Ti$_{3}$Nb$_{3}$C$_{4}$ (P$\bar{3}$m1), P = 2.5 GPa | DFT-r2SCAN | V/N 12.7 A^3/atom
HfZr$_{2}$CN$_{2}$ (P3m1), P = 6 GPa | DFT-PBEsol | DOS at the Fermi level 0.309 states/eV per atom
CsI (Fm$\bar{3}$m), (001)-plane biaxial strain: +3% | DFT-r2SCAN | V/N 62.4 A^3/atom [lab value: unstrained CsI (Pm-3m): volume = 47.62 Å³/atom (diffraction)]
TiAgPt$_{2}$ (P4/mmm) | PET-OMat-S (machine-learned potential) | VRH shear modulus G 49.01 GPa | polycrystalline Young's modulus (Hill) 134.4 GPa | elastic stiffness constant C$_{11}$ 208.9 GPa | elastic stiffness constant C$_{12}$ 162.0 GPa | elastic stiffness constant C$_{13}$ 148.2 GPa | elastic stiffness constant C$_{33}$ 233.4 GPa
SnPtS2Se2, sheet, +1.6% biaxial strain in its plane | PW91 | hole effective mass m$_{h}$* harmonically averaged over directions 0.441 m₀
La2Ag3Pd3Al4 (Amm2) | vdW-DF-C09 | ΔH$_{f}$ -0.59 eV per atom
Mg$_{3}$Zn$_{5}$O$_{8}$ (Pm), [001] axis strained by +2%, remaining dimensions unchanged | rigid-ion Morse (force field) | energy relative to the unstrained structure 2.721 meV atom⁻¹ | stress along the uniaxial loading direction (positive for tension) 3.661 GPa
perovskite CdSnO$_{3}$, +2.25% [010] uniaxial strain | DFT-r2SCAN | lattice parameter along the a axis 5.582 angstrom | unit cell dimension b 8.100 angstrom | length of lattice vector c 5.458 angstrom | mass density 7.512 g/cm3 | mean distance to the closest neighbouring atom 2.110 angstrom | smallest first-neighbour distance of cadmium 2.263 angstrom [lab value: CdSnO3 (perovskite, Pnma): a = 7.8 Å (monoclinic pseudocubic cell, 8 formula units, on the paper's own axes); unstrained CdSnO3 (perovskite type, Pnma): density = 7.615 g/cm³ (X-ray cell volume)]
PtPdSi (F$\bar{4}$3m), lattice fixed to that of PtCoSi | DFT-PBEsol | elastic stiffness constant C$_{44}$ 76.89 GPa | ν$_{VRH}$ 0.407 | isotropic aggregate V$_{P}$ 5.752 km/s | polycrystalline shear wave velocity 2.281 km/s | elastic-constant Debye temperature T$_{D}$ 323.2 K
Ga$_{2}$AlSbAs$_{2}$ (I$\bar{4}$m2) | PBEsol+D3(BJ) | V/N 24.1 A^3/atom
Ge$_{5}$S$_{3}$Se$_{7}$ (P3m1) | rev-vdW-DF2 | density of states within about 0.4 eV of the Fermi energy 0.335 states/eV per atom
ScInN$_{2}$ (R$\bar{3}$m), (10$\bar{1}$0)-plane biaxial strain: +1% | DFT-PBE | minimum optical phonon frequency ω$_{min}$ at the Γ point (imaginary modes negative) 113.9 cm^-1
HgZnO$_{2}$ (P3m1), lattice fixed to that of CdZnO$_{2}$ | PBE0 (remark: doubtful: the run may have ended in a false, metastable or unconverged electronic or spin state) | computed energy band gap 0.52 eV
MgCdGa$_{2}$Al$_{2}$O$_{8}$ (Imm2) | DFT-r2SCAN | longest O bond length in the first coordination shell 2.098 angstrom
Ga$_{5}$P$_{4}$As (R3m), applied [0001]–[1$\bar{1}$00] shear of +4.5% | GFN1-xTB (tight binding) | energy relative to the unstrained structure 4.586 meV atom⁻¹ | shear stress component 1.411 GPa
ZrScInC (P-6m2) | PET-OMat-S (machine-learned potential) (remark: without LO-TO splitting) | maximum zone-center phonon frequency (no LO-TO splitting) 494 cm^-1
TlTi$_{5}$S$_{8}$ (C2/m), (001)-plane biaxial strain: +1.2% | DFT-r2SCAN | longest S bond length in the first coordination shell 2.536 angstrom | strain perpendicular to the (001) plane -1.159 %
Cu2CdSnO4 (P312) | DFT-PBEsol | mass density 6.339 g/cm3 | mean distance to the closest neighbouring atom 1.907 angstrom | lattice parameter along the a axis 5.750 angstrom | length of lattice vector c 11.59 angstrom
Tl$_{2}$As$_{2}$TiS$_{6}$ (P$\bar{3}$) | optB88-vdW (remark: doubtful) | electron effective mass 0.94 m₀
W$_{3}$Re (Immm), -1.6% [010] uniaxial strain | DFT-PBEsol | V/N 15.3 A^3/atom
GeCoSi (F$\bar{4}$3m) | SevenNet-0 (machine-learned potential) | ΔH$_{f}$ -0.31 eV per atom
ZrTaC2 (R-3m), -2% uniaxial strain along [0001] | DFT-PBEsol | lattice parameter along the a axis 3.224 angstrom | length of lattice vector c 15.48 angstrom | mass density 10.59 g/cm3 | mean distance to the closest neighbouring atom 2.246 angstrom | smallest first-neighbour distance of tantalum 2.226 angstrom | longest Ta bond length in the first coordination shell 2.226 angstrom
La$_{2}$Ag$_{17}$ (R$\bar{3}$m) | DFT-PBEsol (remark: without LO-TO splitting) | maximum zone-center phonon frequency (no LO-TO splitting) 222 cm^-1
ZnSiS$_{3}$, two-dimensional (2D) nanosheet | DFT-PBEsol | density of states within about 0.2 eV of the Fermi energy 0.222 states/eV per atom
B2 MgAg (Pm$\bar{3}$m) | DFT-r2SCAN (remark: without LO-TO splitting) | maximum zone-center phonon frequency (no LO-TO splitting) 207 cm^-1
Ge$_{2}$Bi$_{2}$Te$_{5}$ (Cm) | PET-MAD-S 1.6 (machine-learned potential) | minimum optical phonon frequency ω$_{min}$ at the Γ point (imaginary modes negative) -85.89 cm^-1
CoCu3 (R-3m) | WC | net magnetic moment μ 0.40 μ_B/atom
FeRu (Pm$\bar{3}$m) | DFT-PBEsol | V/N 12.5 A^3/atom
Fe$_{3}$CoMn$_{3}$ (Cm), (100)-plane biaxial strain: +1% | MACE-MPA-0 (machine-learned potential) | V/N 10.8 A^3/atom
Rb$_{3}$NbO$_{8}$ (I$\bar{4}$2m) | WC (remark: doubtful: it includes the strain energy of another functional's geometry) | ΔH$_{f}$ -1.45 eV per atom
YLuSe2F2 (R-3m), +0.8% (0001) biaxial strain | MACE-MPA-0 (machine-learned potential) | energy relative to the unstrained structure 1.330 meV atom⁻¹ | avg. in-plane stress (+ = tension) 1.236 GPa
TiWO$_{5}$ (Amm2), (100)-plane biaxial strain: -1.5% | PET-OMat-S (machine-learned potential) | energy relative to the unstrained structure 9.181 meV atom⁻¹ | avg. in-plane stress (+ = tension) -7.592 GPa